Within r2SCAN, MgS (space group P63mc) is found to have a mean atomic volume of 22.7 Å³/atom. Experimentally, MgS (Fm-3m) has a volume of 17.61 Å³/atom (diffraction).